Crystal  Symmetry  System  Method  Remark  Result  observed
pyrite-type palladium diselenide  -  -  MACE-MPA-0 (machine-learned potential)  -  volume 20.4 Å³/atom  PdSe2 (Pbca): volume 21.20 Å³/atom (diffraction)
Sc3Ga2N5  C2/m  C substituting for N (next to 3 Ga and 3 Sc), 1 in 15  SevenNet-l3i5 (machine-learned potential)  -  substitution energy 2.42 eV  -
Al2CTe  R3m  Si substituting for Al (4-fold site), 1 in 32  PBEsol  -  lattice constant a 3.621 Å; lattice constant c 19.95 Å; mean distance from the doped site to its nearest neighbour 1.821 Å; change in volume per atom 0.001 %  -
hexagonal lanthanum tribromide  -  -  PBEsol  -  mean electronic relative permittivity 4.648; long-wavelength refractive index (mean over directions) 2.156; birefringence (extraordinary less ordinary index) 0.105  LaBr3 (P63/m): refractive index 2.05 (Ce-doped)
ordered GaAs0.5Sb0.5  P3m1  (11-20) face, 4.2 Å film  PET-OMAD-S+D3(BJ) (machine-learned potential)  -  surface energy 0.70 J/m2  -
Si5C3Ge2  Cm  neutral Ge_{i}, 30-atom cell, from the pure elements  AM05  doubtful: it includes the strain energy of another functional's geometry  formation energy 3.88 eV  -
Pt7Au  Fm-3m  Ni_{Pt} (next to 12 Pt), 1 in 28  PBEsol  -  density of states within about 0.4 eV of the Fermi level 1.274 states/eV per atom; spin polarisation near the Fermi level -5.06 %  -
GeSi3  R-3  Sb substituting for Ge, 1 in 8  TPSS  -  density of states within about 0.4 eV of the Fermi level 0.183 states/eV per atom  -
CoNi2Al3  Cmmm  (100) face, 8.1 Å film  PBEsol  -  surface energy 1.87 J/m2  -
CrFeNi4S8  F-43m  -  SevenNet-l3i5 (machine-learned potential)  -  formation energy -0.37 eV/atom  -
InGaAsSb  Cm  -  r2SCAN  -  theoretical band gap 0.00 eV  -
BaThTe4  C2/m  (110) face, 17.1 Å film  r2SCAN  -  ionization energy 4.73 eV  -